A (110) surface slab of Al2Cu (thickness ≈ 8 Å, Sn substituted for the outermost Al) was studied in DFT-PBEsol, where its WF equals 4.29 eV.
The (11-20) facet of VMoN2 in P-6m2, #187 (4.2 Å thick layer) was studied in optB88-vdW, where its WF equals 4.35 eV.
Within DFT-PBE, TaMoN in P4/nmm, #129 is found to have a formation energy of -0.77 eV/atom.
Within PET-MAD-S 1.6 (machine-learned potential), α-ZrSi in Pnma is found to have a volume per atom of 17.7 Å^3/atom. Experimentally, ZrSi (Pnma) has a volume of 17.41 Å³/atom (diffraction).